Calculated properties

formula; space group; system; functional; remark; result; lab value
bismuth chloride; -; free-standing 2D crystal, -0.8% in-plane uniaxial strain perpendicular to the shortest lattice vector; DFT (LDA); -; "energy relative to the unstrained structure 0.045 meV/atom; σ2D (uniaxial, tensile positive) -0.033 N/m"; -
In4N2PSb; Cm, No. 8; +2% biaxial (001) strain at constant perpendicular cell length; BLYP; -; near-Fermi-level density of states (DOS, window half-width ≈ 0.2 eV) 0.218 states/eV per atom; -
wurtzite silicon carbide; -; +1.6% biaxial (10-10) strain at constant perpendicular cell length; DFT (PBE); -; hole conductivity effective mass (directional harmonic mean) 0.651 m₀; unstrained SiC (6H, P63mc): hole mass = 1 m_e (single overall value)
SnSi2Ge3; P3m1; at 1 GPa; DFT (PBE); -; volume per atom 24 Å^3/atom; -
Pt2SnTe6; P-3m1; -; PBE+D3(BJ); -; "lattice parameter a 4.088 angstrom; lattice parameter c 16.18 angstrom; mass density 9.037 g/cc; avg. NN distance rNN 2.805 angstrom; shortest center-to-vertex distance in the Sn coordination polyhedron 2.995 angstrom; distance from tin to the furthest atom in its first coordination sphere 2.995 angstrom"; -
FeCoPt; P3m1, No. 156; -; DFT (r2SCAN); -; magnetic moment 1.7 μ_B/atom; -
orthorhombic magnesium silicon nitride; -; +1% (010) biaxial strain; DFT (r2SCAN); -; calculated min. direct gap 5.056 eV; MgSiN2 (Pna21): smallest direct gap = 6.35 eV (film, optical transmittance)
Ge2Si; Fm-3m, No. 225; same cell size and shape as Pt2Si; DFT (PBEsol); without LO-TO splitting; maximum zone-center phonon frequency (no LO-TO splitting) 352 cm⁻¹; -
SnSi2; P-3m1, No. 164; -; DFT (PBE); -; elastic constant C44 36.83 GPa; -
In2AlSb3; C2221, No. 20; -; PBE0; doubtful: it includes the strain energy of another functional's geometry; energy per atom referenced to the I-4m2 atomic arrangement -5.777 meV/atom; -
ordered InGa0.5Al0.5S3; R3, No. 146; R3 chemical order, 88% hetero-pairs; PBE+D2; doubtful: it includes the strain energy of another functional's geometry; formation energy per atom -0.6 eV/atom; -
wurtzite indium nitride; P63mc, No. 186; -1.5% (0001) biaxial strain; GFN1-xTB (tight binding); -; "energy relative to the unstrained structure 3.313 meV/atom; avg. in-plane stress (+ = tension) -2.052 GPa"; -